First-principles data

With hybrid DFT (HSE06), we obtain for a (110)-oriented slab of BeGeN₂ (slab thickness of about 7 Å, indexed in the ordered cell, Be atoms nearest the surface replaced with Ca) an EA of 1.3 eV.

With hybrid DFT (HSE06), we obtain for NbAu4 [I4/m] a calculated bandgap energy of 0.0 eV.

Calculations on the (112̄0) surface plane of La₂YSc [R3m] (3.5-Å-thick slab) with r2SCAN+SOC yield a DOS within ~0.2 eV of EF of 2.201 states/eV per atom.

Calculations on Sn substituting for Nb in Nb2O5 [P-1] (1 in 8) with DFT (r2SCAN) yield a net magnetic moment of the simulation cell (spin only) of 1 μ_B and a highest spin magnetic moment among all atomic sites of 0.782 μ_B.

With BLYP, we obtain for the (010) surface plane of Sc₂MnFeCGe₂ [Cm] (9.2-Å-thick slab) a magnetic moment per atom of 0.3 μ_B/atom.

With rigid-ion Morse (force field), we obtain for the (110) surface of Ca2Ge3O8 [C2/m] (5.1 Å film) a surface formation energy of 1.2 J m⁻².

With DFT-LDA, we obtain for CoAl₇ [P2/m] a DOS within ~0.4 eV of EF of 0.466 states/eV per atom.

With SevenNet-l3i5 (machine-learned potential), we obtain for YRu₄As₆P₆ [R3̄] a transverse elastic wave velocity in the polycrystal of 2.446 km/s and a θD from elastic constants of 319.7 K.

With DFT (PBEsol), we obtain for Cd₃ZnSSe₃ [Amm2] a bulk modulus K of 56 GPa.

Calculations on Li₂O [P4₂/mnm] with SCAN yield a calculated largest gap near EF of 4.127 eV and a calculated energy gap between occupied and unoccupied states of 4.127 eV. In the lab, Li2O (Fm-3m) shows a band gap of 8.0 eV.

Calculations on ZrTiNb2Si8 [C222] with optB88-vdW yield a DOS within ~0.4 eV of EF of 0.277 states/eV per atom.

Calculations on CrIrAl₂ [Fm3̄m] with DFT (PBEsol) yield a ΔHf of -0.5 eV/atom.

Calculations on the point defect Pb_{Nb} in L12 NbRu₃ (1 out of 8) with DFT (PBEsol) yield a DOS within ~0.4 eV of EF of 1.129 states/eV per atom.

Calculations on the point defect Cl_{S}× in Mn₂SCl₂ [C2/m] (30-atom supercell) with r2SCAN+rVV10 yield an avg. 1NN radial relaxation around the defect (+ outward, − inward) of 0.161 angstrom and a maximum host-atom displacement of 0.176 angstrom.

With DFT (r2SCAN), we obtain for the point defect V_{Sb}× (8-fold site) in LaCoSb₂ [P4/nmm] (32-atom supercell, elemental reference states) an E_f of 1.1 eV.

With DFT (r2SCAN), we obtain for the (100) surface of InAl4N5 [I-4] (3.5 Å film) a surface formation energy of 3.4 J m⁻².

With hybrid DFT (HSE06), we obtain for the point defect Sᵢ× in SrCu₂GeS₄ [P3₂21] (24-atom supercell, elemental reference states) (remark: doubtful: it includes the strain energy of another functional's geometry) an E_f of 1.9 eV.

Calculations on the (010) surface plane of ScHfGe₄ [Amm2] (5.7-Å-thick slab) with DFT (PBEsol) (remark: doubtful: the cells may differ in a second way, such as a distortion that only some of them made, so their differences needn't come from the stated change) yield a surface formation energy of 1.8 J m⁻².

Calculations on a (100)-oriented slab of MgLaIrGe₂ (roughly 12 Å in thickness, outermost La sites occupied by Sc) with HISS yield a DOS within ~0.2 eV of EF of 0.322 states/eV per atom.

Calculations on TiCu₇Au₂ [C2/m] with DFT (r2SCAN) yield a V/N of 13 Å3/atom.

With MS-B86bl, we obtain for ZrTi4Pt [Cmmm] (remark: doubtful: it includes the strain energy of another functional's geometry) a Ti₅Pt–Zr₅Pt mixing energy (Cmmm endmembers as reference) of 8.318 meV atom⁻¹.

With DFT (PBEsol), we obtain for the point defect Sc_{Hf} in HfSi₂ [C2/c] (1 out of 10) a DOS within ~0.4 eV of EF of 0.230 states/eV per atom.

With DFT (r2SCAN), we obtain for Na substituting for Pd in kotulskite (PdTe) [P63/mmc] (1 in 16) a DOS within ~0.4 eV of EF of 0.501 states/eV per atom.

Calculations on the (110) surface of AgCu2 [I4/mmm] (7.7 Å film) with DFT (r2SCAN) yield a surface formation energy of 1.3 J m⁻².

Calculations on the (100) surface plane of TiIrAu [C2/m] (8.7-Å-thick slab) with GAM yield a calculated bandgap energy of 0.0 eV.

With rVV10, we obtain for a sheet of NiS2 [P21/c] (1 layer) an EA of 4.6 eV.

Calculations on the point defect Al_{Cd} in CdZnTe₂ [R3m] (1 out of 7) with DFT (PBEsol) yield a calculated largest gap near EF of 0.793 eV and a calculated energy gap between occupied and unoccupied states of 0.000 eV.

Calculations on the point defect Mo_{Ti} in Ti₃Ir₂In₃ [P6̄2m] (1 out of 9) with hybrid DFT (HSE06) yield a substitutional energy of 2.0 eV.

Calculations on the point defect Zn_{Pd} in MnP-type PdSi (1 out of 16) with DFT (r2SCAN) yield a substitutional energy of 2.1 eV.

With r2SCAN+SOC, we obtain for the point defect Ga_{Zn} in ZnInGeAs₃ [Cm] (1 out of 6) (remark: doubtful: it includes the strain energy of another functional's geometry) a substitutional energy of 0.2 eV.

Calculations on the (101) surface plane of RaFAt [P4/nmm] (8.3-Å-thick slab) with DFT (PBEsol) yield a calculated minimum direct band gap of 2.559 eV.

With r2SCAN+D3(BJ), we obtain for the point defect Ti_{In} in InAs (1 out of 16) (remark: doubtful: the run may have ended in a false, metastable or unconverged electronic or spin state) a net magnetic moment of the simulation cell (spin only) of 0.926 μ_B and a highest spin magnetic moment among all atomic sites of 0.792 μ_B.